ordered NbWS2.5Se1.5 (P1), Br_Se center (site 1 of 3), 1 in 6
functional: r²SCAN
remark: doubtful: it includes the strain energy of another functional's geometry
substitution energy: 0.9 eV

Zr6CuBi2 (P31m), As substituting for Bi, 1 in 6
functional: HSE06
density of states within about 0.4 eV of the Fermi level: 0.588 states/eV per atom

ordered inverse spinel Mg2TiO4, Au_Mg center (4-fold site), 1 in 8
functional: r²SCAN
net spin moment of the cell: 1 μB
largest spin moment on one atom: 0.469 μB

RuCo2Ni2 (C2/m), (100) surface, 7.2 Å film
functional: HISS
net magnetic moment: 1.6 μB/atom

Ba3Sc2ZrO9 (P-3m1), V_Ba^0 center (site 1 of 2), 30-atom cell
functional: HSE06
density of states within about 0.4 eV of the Fermi level: 0.646 states/eV per atom

Bi2S2Se (R-3m), free-standing 2D crystal, 1 layer
functional: r2SCAN+D4
theoretical band gap: 1.4 eV

Ti8In2N4SeS (Imm2)
functional: PBEsol
volume: 13 Å³/atom

BaSrMgPd (R3m), H_i^0 center, 28-atom cell
functional: PBEsol
density of states within about 0.4 eV of the Fermi level: 0.704 states/eV per atom

ordered Si2.5Sn1.5C (Cm), V_Si^0 center (next to 3 C), 30-atom cell
functional: r²SCAN
density of states within about 0.4 eV of the Fermi level: 0.226 states/eV per atom

3C-AlN
functional: optB86b-vdW
bulk modulus: 199 GPa
lab value: AlN (P63mc): bulk modulus = 200 GPa (polycrystal, ultrasonic)

Ca6Zn5Ga (C2/m)
functional: HSE06
density of states within about 0.4 eV of the Fermi level: 0.503 states/eV per atom

B2 ScZn (Pm-3m), (110)-oriented surface, 11.7 Å film
functional: WC
remark: doubtful: it includes the strain energy of another functional's geometry
surface energy: 1.4 J/m2